{"compound": "MnBiVO₅", "space_group": "P1̄", "method": "PBE+U", "mean atomic volume [Å³/atom]": 15.0}
{"compound": "BiSb3SeTe5", "space_group": "Cm", "system": "-3% biaxial strain in the (001) plane", "method": "HSE03", "theoretical VBM–CBM gap [eV]": 0.40}
{"compound": "CdZnSiO₄", "space_group": "Pmma", "method": "PBE", "ΔEf [eV atom⁻¹]": -1.66}
{"compound": "VMoSe₂Te₂", "space_group": "P6̄m2", "method": "LDA", "average DOS within approximately ±0.2 eV of the Fermi level [states/eV per atom]": 0.381, "spin polarization near EF [%]": -18.15, "maximum local spin moment [μ_B]": 0.813}
{"compound": "TaC", "space_group": "F-43m", "system": "+4.5% shear strain between [001] and [110]", "method": "WC", "average DOS within approximately ±0.2 eV of the Fermi level [states/eV per atom]": 0.367, "mean Fermi velocity ⟨vF⟩ [10⁵ m/s]": 6.829}
{"compound": "Co", "space_group": "Fm-3m", "method": "PBE", "average DOS within approximately ±0.2 eV of the Fermi level [states/eV per atom]": 1.164, "mean Fermi velocity ⟨vF⟩ [10⁵ m/s]": 3.775, "spin polarization near EF [%]": -73.91, "isotropic shear modulus μ (Hill approximation) [GPa]": 105.2, "modulus of elasticity (Hill average) [GPa]": 271.1, "single-crystal elastic constant C11 [GPa]": 297.0, "measured": "Young's modulus = 199.7 GPa (β (fcc), 298 K), C11 = 225 GPa (298 K); Co (P63/mmc): shear modulus = 76.532 GPa"}
{"compound": "La₂Pd₂ZnSn", "space_group": "Pc", "method": "PET-OMat-S (machine-learned potential)", "mean atomic volume [Å³/atom]": 24.0}
{"compound": "Pb₂ZrTiO₆", "space_group": "Pmm2", "method": "PBE", "remark": "doubtful", "me* [m₀]": 1.18}
{"compound": "SmFe2Pb2", "space_group": "I4/mmm", "method": "PBEsol", "net spin moment [μB/atom]": 2.13}
{"compound": "Ba₂ZrTiO₆", "space_group": "P4/mmm", "system": "+2.4% biaxial strain in the (001) plane", "method": "HSE06", "remark": "doubtful: it includes the strain energy of another functional's geometry", "strain-induced change in total energy [meV per atom]": 11.88}
{"compound": "Ba₃HfTi₂O₉", "space_group": "Pmm2", "system": "+1.6% biaxial strain in the (001) plane, other dimensions held", "method": "MACE-MPA-0 (machine-learned potential)", "strain-induced change in total energy [meV per atom]": 7.965, "average in-plane normal stress (+ tensile, − compressive) [GPa]": 5.482}
{"compound": "RuCo3PtSi10", "space_group": "Imm2", "method": "MACE-MPA-0 (machine-learned potential)", "isotropic shear modulus μ (Hill approximation) [GPa]": 29.50, "modulus of elasticity (Hill average) [GPa]": 83.53, "polycrystalline Poisson's ratio ν (Hill average)": 0.416, "speed of sound (longitudinal, polycrystalline) [km s⁻¹]": 5.867, "transverse elastic wave velocity in the polycrystal [km s⁻¹]": 2.227, "Debye temperature (elastic) [K]": 311.9}